Simulation summary

We ran PBE0@PBE on NaHFCl (R3m) and found that its calculated bandgap is 6.87 eV. We ran GGA-PBEsol on the (100) surface plane of stishovite (SiO2) (P4_2/mnm) (d_slab = 8.5 Å) and found that its calculated bandgap is 4.54 eV. When bulk SiO2 (P42/mnm) is measured, the optical gap is 8.75 eV (single crystal, 290 K, optical absorption threshold). When a two-dimensional crystal of Hf2TaS5Se (Cm) (1L) is calculated with DFT-LDA, the calculated bandgap is 0.00 eV. We ran GGA-PBEsol on a film, in (110) orientation, of FeRh (approximately 10 Å thick) and found that its calculated bandgap is 0.00 eV. When AlI3O9 (P6_3) is calculated with HSE06@PBE, the calculated bandgap is 4.73 eV. When a two-dimensional crystal of AlNbN2Br2 (Pm) (1L) is calculated with HSE06@PBE, the calculated bandgap is 2.42 eV. We ran r²SCAN on ScGaAlN3(11-20) (P3m1) (d_slab = 9.7 Å) and found that its calculated bandgap is 2.31 eV. When a two-dimensional crystal of WSSe (R3m) (3-layer stack) is calculated with HSE06@PBE, the calculated bandgap is 0.98 eV. When WSSe (R3m) is measured, the optical gap is 1.84 eV (film, 1 layer, photoluminescence band centre). We ran PBE0@PBE on the (010) surface of YIn2N3 (Immm) (4.8 Å film) and found that its calculated bandgap is 2.03 eV. We ran r²SCAN on SnSi2GeO8 (Pmmm) and found that its calculated bandgap is 3.09 eV. We ran GGA-PBE on TaNbVC3 (P-6) and found that its calculated bandgap is 0.00 eV. We ran GGA-PBEsol on MgO and found that its calculated bandgap is 4.29 eV. In the lab, MgO (Fm-3m) shows a band gap of 7.8 eV (magnesia). We ran GGA-PBEsol on SnPbSi3Ge5 (Cm) and found that its calculated bandgap is 0.00 eV. When a (100) film of Mg2Ge3O8 (about 10 Å thick (on the ordered crystal's own axes), with Sn for the outermost Mg) is calculated with HSE06@PBE, the calculated bandgap is 4.56 eV. When ordered InSe0.75S0.25 (Cm) is calculated with HSE06@PBE, the calculated bandgap is 1.13 eV. When zabuyelite (Li2CO3) (C2/c) is calculated with r²SCAN, the calculated bandgap is 5.72 eV. As measured, it has an optical gap of 7.5 eV (roughly, between 7.1 and 7.6 eV by the onset's assumed shape, at 295 K, by reflection electron energy loss spectroscopy).